Zr5Te4 (I4/m): theory against experiment

### Lattice constant a
| source | value | notes |
|---|---|---|
| r²SCAN | 10.86 Å | calculated |
| lab | 10.766 Å | 293 K, diffraction |

### Lattice constant c
| source | value | notes |
|---|---|---|
| r²SCAN | 3.881 Å | calculated |
| lab | 3.842 Å | 293 K, diffraction |

### Volume
| source | value | notes |
|---|---|---|
| PET-OMat-S (machine-learned potential) | 25.4 Å³/atom | calculated |
| PET-OMAD-S (machine-learned potential) | 24.39 Å³/atom | calculated |
| r2SCAN+rVV10 | 25.06 Å³/atom | calculated |
| r²SCAN | 25.44 Å³/atom | calculated |
| CHGNet 0.3.0 (machine-learned potential) | 25.82 Å³/atom | calculated |
| GGA-PBE | 25.39 Å³/atom | calculated |
| GGA-PBEsol | 24.34 Å³/atom | calculated |
| SevenNet-l3i5 (machine-learned potential) | 25.61 Å³/atom | calculated |
| MACE-MPA-0 (machine-learned potential) | 25.55 Å³/atom | calculated |
| SevenNet-0 (machine-learned potential) | 25.63 Å³/atom | calculated |
| lab | 24.74 Å³/atom | 293 K, diffraction |